Computed values

Crystal & Symmetry & System & Functional & Result & experiment \\
\hline
rhombohedral CdPdCl$_6$ & No. 146 & - & r²SCAN+rVV10 & formation energy from the elements -0.92 eV per atom & - \\
ScB2CO6 & P1 & - & DFT-HSE06 & calculated minimum direct band gap 4.79 eV & - \\
rhombohedral Li$_8$MgGe & No. 166 & nonmagnetic calculation & DFT-PBE & mass density 1.43 g/cc; cohesion energy 1.96 eV per atom; N(E$_F$) 0.30 per eV per atom & - \\
CrO2Cl2 & P21 & - & r²SCAN+rVV10 & atomic volume 20.5 Å³/atom & - \\
triclinic LiTa$_3$OsB$_5$ & No. 2 & - & DFT-PBE & calculated band-gap energy 0.00 eV & - \\
triclinic RbSbS$_2$ & No. 2 & - & diffusion Monte Carlo on cohesion (with LDA's fixed nodes) & atomisation energy per atom calculated with diffusion QMC 3.16 eV per atom & - \\
Hf2MnCo4Sn & Fd-3m & - & DFT-r2SCAN & calculated band-gap energy 0.00 eV & - \\
cubic Ba$_2$PbTiO$_6$ & No. 225 & - & DFT-HSE06 & atomic volume 13.9 Å³/atom & - \\
monoclinic (C$_2$H$_3$N)$_2$(Br$_2$) & No. 12 & - & HSE06+D3 & magnetic moment 0.00 μB/atom & - \\
tetragonal ordered Cs$_{0.5}$Rb$_{0.5}$NaO & No. 129 & - & DFT-HSE06 & calculated minimum direct band gap 3.49 eV & - \\
KH2PO4 & I4cm & - & r²SCAN+rVV10 & atomic volume 12.5 Å³/atom & KH2PO4 (Fdd2): volume 11.85 Å³/atom (diffraction) \\
tetragonal uranium oxytelluride & No. 129 & - & DFT-HSE06 & calculated band-gap energy 0.10 eV & band gap 0 eV (a metal, no gap) \\
Sc2Al & P63/mmc & - & DFT-r2SCAN & largest local moment 0.32 Bohr magnetons; magnetization 0.14 T; absolute value of the spin polarization at E$_F$ 53 % & - \\
monoclinic ZnThWO$_6$ & No. 8 & - & DFT-r2SCAN & magnetic moment 0.00 μB/atom & - \\
monoclinic WNi$_2$Ir$_2$ & No. 12 & - & DFT-r2SCAN & atomic volume 13.1 Å³/atom & - \\
tetragonal Ar$_3$Rb$_2$K$_4$Te$_3$ & No. 139 & - & DFT-HSE06 & calculated minimum direct band gap 3.20 eV & - \\
triclinic NaH$_2$IO$_5$ & No. 2 & - & r²SCAN+rVV10 & formation energy from the elements -0.84 eV per atom & - \\
orthorhombic Fe$_3$WN$_4$ & No. 31 & - & r²SCAN+rVV10 & calculated minimum direct band gap 0.32 eV & - \\
Eu2InAlS5 & Cm & - & r²SCAN+rVV10 & mass density 4.60 g/cc; energy relative to competing phases 60 meV atom⁻¹; cohesion energy 4.59 eV per atom; N(E$_F$) 0.16 per eV per atom & - \\
SrMg2Ag2 & I4/mmm & - & the learned potential PET-MAD, at its own relaxed structure and not DFT's & equilibrium volume predicted by a machine-learned interatomic potential 25.46 Å³/atom; ML-potential energy of formation for structures optimised with the same potential -0.132 eV per atom; energy relative to competing phases from a machine-learning potential at its own optimized geometries 105 meV atom⁻¹ & - \\
NiMnIn2O6 & P21/c & - & r²SCAN+U & calculated minimum direct band gap 1.93 eV & - \\
monoclinic Li$_4$CdIrO$_6$ & No. 5 & - & DFT-r2SCAN & mass density 5.92 g/cc; energy relative to competing phases 60 meV atom⁻¹; cohesion energy 4.19 eV per atom & - \\
orthorhombic Y$_5$Rh$_4$C$_8$Cl$_2$ & No. 38 & - & DFT-PBE & mass density 5.17 g/cc; energy relative to competing phases 106 meV atom⁻¹; cohesion energy 6.37 eV per atom; N(E$_F$) 0.25 per eV per atom & - \\
Lu2NCl3 & P21/m & - & DFT-HSE06 & calculated minimum direct band gap 4.47 eV; mass density 5.67 g/cc; energy relative to competing phases 57 meV atom⁻¹ & - \\